Calculated properties

formula	space group	system	method	remark	result	experimental value
tetragonal BeCu2 intermetallic	I4/mmm	-	r2SCAN	-	density 7.410 g/cm^3; average nearest-neighbor distance ⟨dNN⟩ 2.298 angstrom; unit cell dimension a 2.679 angstrom; lattice parameter c 8.502 angstrom; Cu-site bond length averaged over the 4 nearest neighbours 2.298 angstrom	-
orthorhombic TiMoPtCu intermetallic	Pmmm	-	r²SCAN+rVV10	-	heat of formation -0.3 eV/atom	-
orthorhombic VRu2 intermetallic	Immm	(100) biaxial strain, ε = +0.8%	MACE-MPA-0 (machine-learned potential)	-	E_strain 2.579 meV per atom; half-trace of the in-plane stress tensor (compression negative) 3.677 GPa	-
InGa3N4	Pmm2	-	SevenNet-0 (machine-learned potential)	-	volume per atom 13 Å³/atom	-
Ti3In3Al2	P-62m	-	PBEsol	-	heat of formation -0.2 eV/atom	-
tetragonal Au2CuSbSe4	I-42m	0.5 GPa	AM05	-	density of states within about 0.2 eV of the Fermi energy 0.471 states/eV per atom	-
orthorhombic OsOCl2	Immm	-	r²SCAN+D3(BJ)	-	unit cell dimension a 3.591 angstrom; unit cell dimension b 3.686 angstrom; lattice parameter c 11.13 angstrom; density 6.250 g/cm^3; average nearest-neighbor distance ⟨dNN⟩ 2.117 angstrom	a = 3.575 Å (on the paper's own axes)
rhombohedral Hg2Cd3S3Te2	R3m	-	r2SCAN	-	heat of formation -0.5 eV/atom	-
Ta6CuSn	Pm-3	-	SevenNet-0 (machine-learned potential)	without LO-TO splitting	ω_max(Γ) 190 cm^-1	-
monoclinic Sn5GeSi3C	Cm	-	LDA	-	volume per atom 24 Å³/atom	-
tetragonal Cd4SbAsI2	I-4	-	PET-MAD-S 1.6 (machine-learned potential)	-	K0 28 GPa	-
orthorhombic Sc4As3S	Cmmm	(001) biaxial strain, ε = +1%	HISS	-	volume per atom 20 Å³/atom	-
cubic ordered FrCl0.25Br0.75	Pm-3m	-	PBEsol	-	electron effective mass 0.33 m_e	-
rhombohedral NiYScSiO6	R3	-	PET-OMat-S (machine-learned potential)	-	K0 163 GPa	-
orthorhombic Ca4TeSeF4	Cmmm	-	r²SCAN+D3(BJ)	-	mean electronic dielectric constant ε∞ 4.266; long-wavelength refractive index n∞ averaged over polarisation directions 2.066	-
tetragonal iron nickel magnesium nitride FeNi2MgN	P4/mmm	-	HSE06	-	heat of formation -0.2 eV/atom	-
hexagonal Sr3InPO3	P6_3/mmc	-	r²SCANh	-	theoretical electronic band gap 0.9 eV	-
tetragonal Ti4NiAg intermetallic	P4/mmm	same cell size and shape as Ti4NiCu	HSE06	-	theoretical electronic band gap 0.0 eV	-
tetragonal MnRh4 intermetallic	I4/m	-	PBEsol	not the ground state	theoretical electronic band gap 0.0 eV	-
LaScGe2O7	C2	-	SCAN	doubtful: it includes the strain energy of another functional's geometry	heat of formation -2.8 eV/atom	-
InGa4P2Sb3	R3m	-	LDA	doubtful: it includes the strain energy of another functional's geometry	heat of formation -0.2 eV/atom	-
YAg2GaSi	Cmcm	-	HSEsol	-	theoretical electronic band gap 0.0 eV	-
orthorhombic titanium gallium carbide Ti3GaC	Cmcm	-	r2SCAN	-	lowest zone-centre optic mode frequency (negative when imaginary) 138.8 cm^-1	-
cubic cesium mercury selenide Cs2HgSe	Fm-3m	-	HSE06	-	volume per atom 41 Å³/atom	-